Computed values

- AlFeMgO₄ (space group Imma, No. 74): optPBE-vdW (remark: not the ground state) mean atomic volume 10.2 Å3/atom
- Pd₂GdGe₂ (space group Fmmm, No. 69): HSE06 hybrid DFT mean atomic volume 18.4 Å3/atom
- Au₃GaY₄ (space group Cm, No. 8): r2SCAN meta-GGA mean atomic volume 23.8 Å3/atom
- ZnRhSr (space group Pnma, No. 62): r2SCAN+D3(BJ)-ATM mean atomic volume 20.8 Å3/atom
- Nb2O5 (space group C2/m): r2SCAN meta-GGA mean atomic volume 17.2 Å3/atom [measured: Nb2O5 (C2/c): volume 11.91 Å³/atom (diffraction)]
- Ga₄Ir₄Fe₄Ti₂ZrHf (space group I4̄2m, No. 121): PET-OMat-S (machine-learned potential) mean atomic volume 14.2 Å3/atom
- HgCd₃S₄ (space group Pm, No. 6): Stillinger-Weber (force field) mean atomic volume 24.9 Å3/atom
- MoSn2O6 (space group P42/mnm): r2SCAN meta-GGA mean atomic volume 11.9 Å3/atom